Simulation summary

r2SCAN+rVV10 gives TiSe₅ (titanium selenide) (space group No. 63) (+2.4% (010) biaxial strain) a computed band gap E_g of 0.00 eV.
HSE predicts that intermetallic PtNi₃Cu₃Al (space group No. 160) has a computed band gap E_g of 0.00 eV.
LDA predicts that Mg₂Ge₃ZnS₆ (space group No. 10) (lattice fixed to that of Mg₂Cd₃ZnS₆) has a computed band gap E_g of 0.00 eV.
HSE predicts that ZrNb2C2 (space group Immm) has a computed band gap E_g of 0.00 eV.
RS-DDH+SOC gives K₃Na₂AuO₂Te (space group No. 115) (+2% (001) biaxial strain) a computed band gap E_g of 3.48 eV.
HSE gives Ni4AgSe8 (space group F-43m) (+2.4% uniaxial strain along [111]) a computed band gap E_g of 0.00 eV.
HSE predicts that CsInBiH (cesium indium bismuth hydride) (space group No. 156) has a computed band gap E_g of 0.48 eV.
r2SCAN+D3(BJ) gives C₆H₈N₂O₂S (space group No. 14) a computed band gap E_g of 3.37 eV.
HISS gives PdPt₃Si₄ (palladium platinum silicide) (space group No. 6) a computed band gap E_g of 0.00 eV.
MS2 predicts that LiSbO₂ (space group No. 11) has a computed band gap E_g of 3.30 eV.
HSE gives TaCoS5 (space group Cmcm) a computed band gap E_g of 0.00 eV.
GGA-PBEsol gives In₂Ga₅As₅Sb₂ (space group No. 160) a computed band gap E_g of 0.00 eV.
HSE predicts that MgZnSiAl₂ (space group No. 107) has a computed band gap E_g of 0.00 eV.
HSE12 predicts that intermetallic ZrTaGa₄ (space group No. 191) (lattice fixed to that of ZrScGa₄) has a computed band gap E_g of 0.00 eV.
HSE predicts that TiRuNiSi3 (space group Pm) has a computed band gap E_g of 0.00 eV.
DD-r2SCANH predicts that trilithium tantalate (Li₃TaO₄) (space group No. 31) has a computed band gap E_g of 8.73 eV. Experiment gives Li3TaO4 (alloy, Fm-3m) a band gap of 4.65 eV.
LDA predicts that Rb₂Te₅ (rubidium telluride) (space group No. 12) has a computed band gap E_g of 0.32 eV.
B3PW91 gives HgB₂C₈N₈ (space group No. 164) (0.5 GPa) a computed band gap E_g of 6.66 eV.
MS0 predicts that intermetallic CoPt (space group No. 164) (+1% (0001) biaxial strain, out-of-plane dimension fixed) has a computed band gap E_g of 0.00 eV. When unstrained CoPt (P4/mmm) is measured, the band gap is 0 eV (metallic, no gap).
GW (G₀W₀@HSE06) predicts that C₇H₃ClN₂O₂ (space group No. 2) (3 GPa) has a computed band gap E_g of 5.46 eV.
evGW0@PBEsol gives Mg₂KAlTe₄ (magnesium potassium aluminum telluride) (space group No. 121) a computed band gap E_g of 3.06 eV.
HSE gives aluminium (Al) (+3.38% [001]/[110] shear strain) a computed band gap E_g of 0.00 eV. In the lab, unstrained Al (Fm-3m) shows a band gap of 0 eV (a metal, no gap).
GW (G₀W₀@r2SCAN) gives ZrSi4C5 (space group P3m1) a computed band gap E_g of 1.56 eV.
HSE gives intermetallic AgPdNiGa (space group No. 47) a computed band gap E_g of 0.00 eV.